Computed values

At the HSE06+D3(BJ) level, Sb substituting for Te in WMoSe3Te [P-3m1] (1 in 8) (remark: doubtful: the moment doesn't fit the electron count, so bands are partly filled on this k-mesh) shows a calculated largest gap near EF of 0.720 eV, a calculated energy gap between occupied and unoccupied states of 0.000 eV, a net spin magnetisation per cell of 0.500 Bohr magnetons and a largest on-site spin moment of 0.085 Bohr magnetons.

At the HSE06 level, stannite Cu2HgSiTe4 [I-42m] shows a calculated largest gap near EF of 0.867 eV and a calculated energy gap between occupied and unoccupied states of 0.867 eV.

At the DD-RSH-CAM level, a gold-on-magnesium substitution in SnMg6O8 [Fm-3m, No. 225] (1 in 24) shows a calculated largest gap near EF of 4.392 eV, a calculated energy gap between occupied and unoccupied states of 4.392 eV, a net spin magnetisation per cell of 1 Bohr magnetons and a largest on-site spin moment of 0.592 Bohr magnetons.

According to DD-r2SCANH, a fluorine-on-oxygen substitution (next to 2 Cu) in CuLuO3 [Pnma, No. 62] (1 in 24) has a calculated largest gap near EF of 0.355 eV, a calculated energy gap between occupied and unoccupied states of 0.355 eV, a net spin magnetisation per cell of 1 Bohr magnetons and a largest on-site spin moment of 0.387 Bohr magnetons.

At the B1WC level, a neutral vacant sulfur site (next to 3 Hf) in PtHfS4 [P-3m1, No. 164] (24-atom cell) (remark: doubtful: a hybrid seldom loses a moment, so this one has probably kept a false state from its start) shows a calculated largest gap near EF of 1.087 eV, a net spin magnetisation per cell of 0.000 Bohr magnetons and a largest on-site spin moment of 0.000 Bohr magnetons.

According to HISS, neutral antisite sulfur on the selenium sublattice (site 1 of 3) in Hg2Cd2SSe3 [P3m1, No. 156] (32-atom cell) has a calculated largest gap near EF of 0.935 eV and a calculated energy gap between occupied and unoccupied states of 0.935 eV.

At the HSE06 level, a tellurium-on-iodine substitution in Tl6SI4 [P4/mnc, No. 128] (1 in 16) shows a calculated largest gap near EF of 1.502 eV, a net spin magnetisation per cell of 1 Bohr magnetons and a largest on-site spin moment of 0.379 Bohr magnetons. As measured, undoped Tl6SI4 (P4/mnc) has a band gap of 2.1 eV.

At the r2SCAN+rVV10 level, a silicon-on-carbon substitution in Ag3NaK2C6N6 [P-31m, No. 162] (1 in 12) (remark: doubtful: the cell isn't fully relaxed) shows a calculated largest gap near EF of 2.051 eV and a calculated energy gap between occupied and unoccupied states of 2.051 eV.

According to r2SCAN+rVV10, Br substituting for O (4-fold site) in Cd2SnO4 [Pbam] (1 in 16) has a calculated largest gap near EF of 0.811 eV and a calculated energy gap between occupied and unoccupied states of 0.000 eV.

At the r2SCAN level, an antimony-on-silicon substitution in ordered Si0.25Ge0.75C [Cm, No. 8] (16.7% Sb) shows a calculated largest gap near EF of 2.389 eV and a calculated energy gap between occupied and unoccupied states of 0.000 eV.

According to CAM-B3LYP, Se substituting for Mg in Mg2Si [Fm-3m] (1 in 16) (remark: doubtful) has a calculated largest gap near EF of 2.119 eV and a calculated energy gap between occupied and unoccupied states of 2.119 eV. Experiment gives undoped Mg2Si (Fm-3m) a band gap of 0.77 eV (extrapolated to 0 K).

According to TM, GaIn3TeS3 [Pm, No. 6] has a calculated largest gap near EF of 1.290 eV and a calculated energy gap between occupied and unoccupied states of 1.290 eV.

According to HSE06, a sulfur-on-oxygen substitution (next to 3 Cd and 1 Zn) in ZnCd2O3 [Imm2, No. 44] (6.67% S) has a calculated largest gap near EF of 1.272 eV and a calculated energy gap between occupied and unoccupied states of 1.272 eV.

At the HSE06 level, Ga6PAs5 [P-4m2] shows a calculated largest gap near EF of 1.583 eV and a calculated energy gap between occupied and unoccupied states of 1.583 eV.

According to PBE0, Al2FeLa3O9 [P-3m1, No. 164] (remark: doubtful) has a calculated largest gap near EF of 4.376 eV.

According to HSE06, a tin-on-gallium substitution in Ga2Ag2S3Te [C2, No. 5] (1 in 8) has a calculated largest gap near EF of 0.958 eV and a calculated energy gap between occupied and unoccupied states of 0.000 eV.

According to HSEsol, a neutral vacant zinc site (next to 2 S and 2 Se) in Zn3Cd3S4Se2 [P-4m2, No. 115] (24-atom cell) (remark: doubtful: the moment doesn't fit the electron count, so bands are partly filled on this k-mesh) has a calculated largest gap near EF of 1.358 eV, a calculated energy gap between occupied and unoccupied states of 0.000 eV, a net spin magnetisation per cell of 1.5 Bohr magnetons and a largest on-site spin moment of 0.392 Bohr magnetons.

At the vdW-DF2 level, a neutral vacant silver site in AgCs2F5 [P4/mmm, No. 123] (32-atom cell) (remark: doubtful: the moment doesn't fit the electron count, so bands are partly filled on this k-mesh) shows a calculated largest gap near EF of 0.266 eV and a calculated energy gap between occupied and unoccupied states of 0.000 eV.

According to r2SCAN, Si substituting for Ge in Sr3HfGe2O9 [P-3m1] (1 in 6) has a calculated largest gap near EF of 3.368 eV and a calculated energy gap between occupied and unoccupied states of 3.368 eV.

At the HSE12s level, P substituting for As (next to 2 Al and 2 B) in Al3B2As5 [Cm] (1 in 25) shows a calculated largest gap near EF of 1.358 eV and a calculated energy gap between occupied and unoccupied states of 1.358 eV.

According to HSE06, a sulfur-on-selenium substitution in chalcopyrite copper indium diselenide [I-42d, No. 122] (1 in 16) has a calculated largest gap near EF of 0.798 eV and a calculated energy gap between occupied and unoccupied states of 0.798 eV. As measured, undoped CuInSe2 (chalcopyrite, I-42d) has a band gap of 1.02 eV (300 K).

At the HSE06 level, neutral lithium in an interstitial position in Ge5Si7 [P2, No. 3] (48-atom cell) shows a calculated largest gap near EF of 0.959 eV and a calculated energy gap between occupied and unoccupied states of 0.000 eV.

At the r2SCAN+rVV10 level, Se substituting for P (site 1 of 2) in Mg2Sn2P3As [C2] (1 in 12) shows a calculated largest gap near EF of 1.151 eV and a calculated energy gap between occupied and unoccupied states of 0.000 eV.

At the HSE06 level, MgCdS2 [P3m1] shows a calculated largest gap near EF of 2.893 eV and a calculated energy gap between occupied and unoccupied states of 2.893 eV.